BaSrBiCl [P4/mmm, no. 123]; PET-OMat-S (machine-learned potential); formation energy: -1.52 eV/atom
ordered Hf0.5Zr0.5O2 [Pmmn, no. 59]; SevenNet-0+D3(BJ) (machine-learned potential); formation energy: -3.51 eV/atom
CrTaTe4 [P2/m, no. 10], ferromagnetic order; vdW-DF-cx; net magnetic moment: 0.43 μB/atom
La2MnN2Cl2 [I4/mmm, no. 139]; GGA-PBE; formation energy: -1.58 eV/atom
ReSSe [R3m, no. 160]; PBE+D3(BJ); density of states within about 0.2 eV of the Fermi level: 0.693 states/eV per atom; mean Fermi velocity: 3.501 10⁵ m/s
TbFe2Al10 [Cmcm, no. 63]; GGA-PBE; formation energy: -0.36 eV/atom
ordered In0.2Al0.8Sb [R3m, no. 160], external pressure of 3 GPa; r²SCAN; hole mass (harmonic mean over directions): 0.220 m_e
LaCoPS [P4/nmm, no. 129]; GGA-PBEsol; density: 6.171 g/cm³; mean distance to the nearest neighbour: 2.526 Å; lattice constant a: 3.818 Å; lattice constant c: 9.633 Å; mean distance from the Co site to its 4 nearest neighbours: 2.233 Å
Cd2Zn2Se2TeS [P3, no. 143]; AM05 (remark: doubtful: it includes the strain energy of another functional's geometry); energy relative to the P3m1 order: -19.02 meV/atom
ordered Si0.5Ge0.5 [R3m, no. 160], under biaxial strain of +0.8% in the (0001) plane; Tersoff (force field); lowest optical phonon at the zone centre (negative if imaginary): 170.2 cm⁻¹
La2Ag4CaCd [P4/mmm, no. 123]; MACE-MPA-0 (machine-learned potential); elastic constant C44: 12.10 GPa; Poisson's ratio (Hill average): 0.365; longitudinal speed of sound in a polycrystal: 3.099 km/s; transverse speed of sound in a polycrystal: 1.429 km/s; elastic Debye temperature: 162.4 K
CoCuRh4O8 [F-43m, no. 216], uniaxial [001] strain of -0.75%; GGA-PBEsol (remark: doubtful); density of states within about 0.4 eV of the Fermi level: 0.435 states/eV per atom; spin polarisation near the Fermi level: -26.35 %
ordered Hf0.75Ti0.25N [R-3m, no. 166], +3% biaxial strain parallel to (0001), zero out-of-plane strain; PET-MAD-S 1.6 (machine-learned potential); energy relative to the unstrained cell: 30.44 meV/atom; mean in-plane stress, positive in tension: 13.65 GPa
NbSiC2 [P3m1, no. 156], under biaxial strain of -0.8% in the (0001) plane; PET-OMat-S (machine-learned potential); volume: 12.3 Å³/atom
Mn2NiZn [P4/mmm, no. 123]; r²SCAN; net magnetic moment: 2.06 μB/atom
I-gold(I) bromide [I4_1/amd, no. 141], under biaxial strain of -1.5% in the (001) plane; PBE+D3(BJ); lattice constant a: 6.915 Å; density: 8.317 g/cm³; strain normal to the (001) plane: 1.186 %; vs observed: unstrained AuBr (I41/amd): a = 6.94, c = 9.252 Å (diffraction); unstrained AuBr (phase not stated): density 7.9 g/cm³